First-principles data

According to MACE-MPA-0 (machine-learned potential), Cd4SiGeO8 (F-43m) has a polycrystalline longitudinal sound velocity of 5.602 km/s, a polycrystalline shear wave velocity of 2.698 km/s and a Debye temperature from elastic constants of 388.6 K. At the HSE level, AlInGa2S4Se2 (P1) (+2.4% uniaxial strain along [010], other dimensions held) shows a lowest zone-centre optic mode frequency (negative when imaginary) of 46.62 cm-1. At the PET-OMat-S (machine-learned potential) level, silver tin telluride (Ag2SnTe3) (Imm2) (remark: without LO-TO splitting) shows a highest optical phonon frequency at Γ of 174 cm-1. According to PBEsol+DMFT, TaAgPtPd intermetallic (I-4m2) has a highest long-lived on-site d-electron moment in the paramagnetic (PM) phase of 0.007 Bohr magnetons, a largest equal-time local magnetic moment of any d shell of 0.777 Bohr magnetons and a m*/m_band of 1.005. At the HSE level, Ta4CuAg2 intermetallic (Cmmm) shows a bulk elastic modulus of 185 GPa. At the SevenNet-l3i5 (machine-learned potential) level, Co2RhNi3Sc6 intermetallic (Immm) shows a ΔHf of -0.57 eV atom⁻¹. At the GGA-PBEsol level, In6AlAs6Bi (R3m) (remark: without LO-TO splitting) shows a highest optical phonon frequency at Γ of 289 cm-1. At the HSE level, hafnium molybdenum nitride (HfMoN2) (Pnnm) shows a density of states N(E) averaged over approximately EF ± 0.2 eV of 0.328 states/eV per atom. Experiment gives Cu2CdSiS4 (Pmn21) a band gap of 2.45 eV (orthorhombic). At the evGW@r2SCAN level, Cu2CdSiS4 (Pmn21) (remark: doubtful: the differences between the cells may be largely numerical noise or rounding) shows a calculated band gap of 2.11 eV. At the SevenNet-0+D3(BJ) (machine-learned potential) level, In3Al2P2Sb3 (R3m) shows a ΔHf of -0.12 eV atom⁻¹. According to HSE, thallium vanadium selenide (Tl3VSe4) (I-43m) (+4.5% biaxial strain in the (111) plane) has a calculated band gap of 2.23 eV. According to PET-OMat-S (machine-learned potential), lithium beryllium antimonide (LiBeSb) (P63mc) has a mean κ_lat (T = 300 K) of 11.07 W m⁻¹ K⁻¹, a phonon thermal conductivity κph in the plane normal to c at 300 K of 9.969 W m⁻¹ K⁻¹, a lattice thermal conductivity in the c direction at 300 K of 13.27 W m⁻¹ K⁻¹ and a mean phonon thermal conductivity κph at 300 K, excluding phonon-isotope scattering of 11.31 W m⁻¹ K⁻¹. According to PBE0-1/3, magnesium nickel oxide (Mg2NiO3) (Immm) (-1.5% uniaxial strain along [100], other dimensions held) has a calculated band gap of 7.33 eV. According to GGA-PBEsol, RaAgSF (P4/nmm) has a ΔHf of -1.99 eV atom⁻¹. At the GGA-PBEsol level, strontium niobium oxide (SrNbO2) (R-3m) shows a theoretical density of 6.927 g cm⁻³, a mean NN distance of 2.290 Å, a cell length a of 3.232 Å, a c of 16.89 Å and an average distance from the Nb site to its 6 nearest neighbors of 2.239 Å. At the DD-PBE0 level, K5H4Cl (Immm) shows a calculated direct gap Eg,dir of 6.563 eV. At the WC level, zirconium gallium carbide (Zr2GaC) (R3m) shows a density of states N(E) averaged over approximately EF ± 0.2 eV of 0.376 states/eV per atom and a Fermi velocity averaged over the Fermi surface of 4.591 10⁵ m/s. At the r²SCAN level, In4As2NP (Cm) shows a maximum zone-centre phonon frequency ω_max of the modelled cell of 457.4 cm-1 and a mixing enthalpy with respect to Cm In4N3P and Cm In4As3P of 91.35 meV atom⁻¹. At the HSE level, B1 vanadium(IV) carbide (remark: without LO-TO splitting) shows a highest optical phonon frequency at Γ of 558 cm-1. According to r²SCAN, K2Tl3InBr6 (C2) has a volume per atom of 36.8 A^3/atom. According to PET-OMat-S (machine-learned potential), calcium cadmium zinc telluride (CaCdZn2Te4) (P-4m2) has a ΔHf of -0.67 eV atom⁻¹. Experimentally, GaAsO4 (P3121) has a volume of 13.63 Å³/atom (293 K, diffraction). At the r2SCAN+rVV10 level, gallium(III) arsenate (C2221) shows a volume per atom of 14.0 A^3/atom. Experimentally, GaAs (F-43m) has a volume of 22.59 Å³/atom (diffraction). At the rVV10 level, gallium monoarsenide (P4/nmm) shows a volume per atom of 22.3 A^3/atom. At the r²SCAN level, Mg2Cd2SeS3 (P1) shows a mean electronic dielectric constant ε∞ of 4.979 and a long-wavelength index of refraction (isotropic average) of 2.232.